Simulation summary

According to r2SCAN+rVV10, ThBi2 (P4/nmm) has an average volume per atom of 31.7 A^3/atom. When it is measured, the volume is 31.27 Å³/atom (diffraction). At the r2SCAN+rVV10 level, Ti2Cu (I4/mcm) shows an average volume per atom of 15.4 A^3/atom. At the r2SCAN+rVV10 level, Ca2BrCl3 (P2_1) shows an average volume per atom of 26.2 A^3/atom. At the r2SCAN level, B20 ruthenium monosilicide shows an average volume per atom of 13.0 A^3/atom. At the r2SCAN level, LiCa2AsO (Ima2) shows an average volume per atom of 18.2 A^3/atom. At the vdW-DF-cx level, TaSeS (P3m1) shows an average volume per atom of 19.9 A^3/atom. At the r2SCAN+rVV10 level, scandium monosulphide (P6_3/mmc) shows an average volume per atom of 17.6 A^3/atom. In experiments on ScS (Fm-3m), the volume is 17.23 Å³/atom (diffraction). At the PBE level, RbKPdTe2 (Cmc2_1) shows an average volume per atom of 37.4 A^3/atom. According to r2SCAN+rVV10, Ca3LaBi3 (R3c) has an average volume per atom of 32.5 A^3/atom. At the r2SCAN+rVV10 level, GdAc4S5 (I4/m) shows an average volume per atom of 26.8 A^3/atom. According to r2SCAN, Th3Tc2Ge3 (Cmcm) has an average volume per atom of 21.9 A^3/atom. At the PBEsol level, Li2Cu2H (R-3m) shows an average volume per atom of 10.0 A^3/atom. At the r2SCAN+rVV10 level, Cs2SiP2 (Ibam) shows an average volume per atom of 32.3 A^3/atom. In experiments on it, the volume is 32.66 Å³/atom (diffraction). At the r2SCAN level, ZrTaCN (P4/mmm) shows an average volume per atom of 11.6 A^3/atom. At the r2SCAN level, KSnAs (P6_3mc) shows an average volume per atom of 31.7 A^3/atom. As measured, it has a volume of 31.13 Å³/atom (diffraction). At the r2SCAN level, ZnBr2 (I-42d) shows an average volume per atom of 30.4 A^3/atom. Measurements on ZnBr2 (I41/acd) find a volume of 29.42 Å³/atom (diffraction). At the r2SCAN level, NaZn2InTe4 (Pmn21) shows an average volume per atom of 33.1 A^3/atom. At the r2SCAN+D4 level, CdAtIO6 (P2_12_12_1) shows an average volume per atom of 15.3 A^3/atom. At the r2SCAN+rVV10 level, Rb4O(CN2) (C2/m) shows an average volume per atom of 24.9 A^3/atom. At the r2SCAN level, HgPbP2 (I-42d) shows an average volume per atom of 27.0 A^3/atom. At the r2SCAN level, CsSbP2S6 (P2_1) shows an average volume per atom of 28.2 A^3/atom. According to r2SCAN, RhTh2N2 (I4/mmm) has an average volume per atom of 16.7 A^3/atom. According to PBEsol, KYNi3As3O (P4/nmm) has an average volume per atom of 17.3 A^3/atom. At the r2SCAN level, Zn2SiSe4 (I-4) shows an average volume per atom of 23.3 A^3/atom. According to optB86b-vdW, Li2SnO2 (P2_1/m) has an average volume per atom of 13.8 A^3/atom. At the r2SCAN level, niobia (P2_1) (no spin) shows an average volume per atom of 14.7 A^3/atom. When Nb2O5 (C2/c) is measured, the volume is 11.91 Å³/atom (diffraction). According to r2SCAN, PtInGa (P4/nmm) has an average volume per atom of 19.6 A^3/atom. At the PBEsol level, Li2Ge (P-3m1) shows an average volume per atom of 14.7 A^3/atom. At the r2SCAN+rVV10 level, MgZnSbN3 (Cmc2_1) shows an average volume per atom of 13.1 A^3/atom. According to r2SCAN+rVV10, Pb2GeCl6 (P212121) has an average volume per atom of 25.5 A^3/atom. According to r2SCAN+rVV10, Lu3ScS2Br4 (P3m1) has an average volume per atom of 23.9 A^3/atom. According to r2SCAN, rocksalt sodium fluoride (Fm-3m) has an average volume per atom of 12.1 A^3/atom. As measured, NaF (Fm-3m) has a volume of 12.44 Å³/atom (303 K, diffraction).